Simulation summary

formula; symmetry; case; theory; remark; result; expt.
delafossite CuRhO2; #166; -; PBEsol; -; "calculated maximum gap around the Fermi energy 0.601 eV; calculated HOMO-LUMO gap 0.601 eV"; optical gap = 1.9 eV (roughly, at an unstated temperature, by diffuse reflectance, on a powder)
ZrTiNbN3; #156; (11-20) surface plane, thickness t = 6.2 Å; PBEsol; -; vacuum work function 3.10 eV; -
Mg3CdZn2O6; #156; Mg-site Bi (site 3 of 3), 1/9 substitution; PBE; -; "a-axis length 3.382 Å; c lattice constant 16.45 Å; avg. dopant–NN distance (4 neighbors) 2.301 Å; change in cell volume per atom 4.493 %"; -
anti-rutile dititanium nitride; -; (100) surface plane, thickness t = 12.4 Å; PBEsol; -; vacuum work function 2.44 eV; -
PdSeS; P212121; (010) surface, 8.7 Å film; PBEsol; -; surface energy γ 0.62 J/m2; -
NiP; Pbca; -; PBE; -; density of states within about 0.4 eV of the Fermi energy 0.376 states/eV per atom; -
otavite (cadmium carbonate); #167; C-site B, 12.5% B doping; r2SCAN; -; "calculated maximum gap around the Fermi energy 3.123 eV; calculated HOMO-LUMO gap 0.105 eV"; -
boron nitride (BN); -; N-site Se in a sheet, 1/16 substitution; LDA; -; "calculated maximum gap around the Fermi energy 2.895 eV; calculated HOMO-LUMO gap 0.260 eV"; -
potassium chloride (KCl); -; (110) surface plane, thickness t = 11.0 Å; PBEsol; -; electron affinity 1.37 eV; KCl (Fm-3m): electron affinity = 0.413 eV
HfMoSi; #62; Si-site Al, 25% Al doping; PBEsol; -; "a-axis length 6.952 Å; lattice parameter b 3.455 Å; c lattice constant 8.214 Å; avg. dopant–NN distance (9 neighbors) 2.721 Å; change in cell volume per atom 1.701 %"; -
beta-Cu2P2O7; C2/m; (110) surface, 5.2 Å film; r2SCAN; -; IP 7.40 eV; -
gallium selenide (GaSe); -; 2D slab; PBEsol; -; electron effective mass 0.15 mₑ; -
FeSb2; Pnnm; -; PBEsol; -; volume 19.3 Å³ per atom; volume = 20.94 Å³/atom (diffraction)
HfZrN2S; #8; -; MACE-MPA-0+D3(BJ) (machine-learned potential); -; Debye characteristic temperature from elastic data 381.8 K; -
MgCd2PAs; P3m1; (11-20) surface, 4.2 Å film; HSE06@PBE; -; calculated smallest valence-to-conduction band gap at the same k-point 1.515 eV; -
SnGeS2Se2; #6; 2D slab, 1-layer; r2SCAN+rVV10; doubtful; IP 6.09 eV; -
CsRbSnF6; #156; (11-20) surface plane, thickness t = 12.4 Å; PBEsol; -; IP 8.04 eV; -
AgP2BiSe6; R-3; sheet, 1 layer; PET-OMat-S+D3(BJ) (machine-learned potential); -; cleavage energy 0.34 J/m2; -
BaCaRu2O6; #225; -; PBE; -; "crystal density 6.261 g cm⁻³; mean nearest-neighbor separation 2.155 Å; a-axis length 7.961 Å; average distance from Ba to its 12 nearest neighbors 2.814 Å; average distance from Ca to its 12 nearest neighbors 2.814 Å"; -
SrPdPtAs2; #129; (110) surface plane, thickness t = 8.9 Å; PBEsol; -; "mean nearest-neighbor separation 2.610 Å; geometric slab thickness excluding atomic radii 7.055 Å; min. internuclear distance 2.446 Å"; -
YScInN3; #107; (110) surface plane, thickness t = 4.7 Å; r2SCAN; -; electron affinity 2.72 eV; -
NaPd3O4; #223; -; r2SCAN; -; a-axis length 5.672 Å; a = 5.648 Å (cubic NaPt3O4 type, powder, diffraction)
LuAP (LuAlO3); #160; Lu-site Ti, 1/7 substitution; PBE; doubtful; net spin magnetization integrated over the cell 0.999 μ_B; -
IrCu; P-6m2; (11-20) surface, 8.0 Å film; LDA; -; calculated E_gap 0.00 eV; -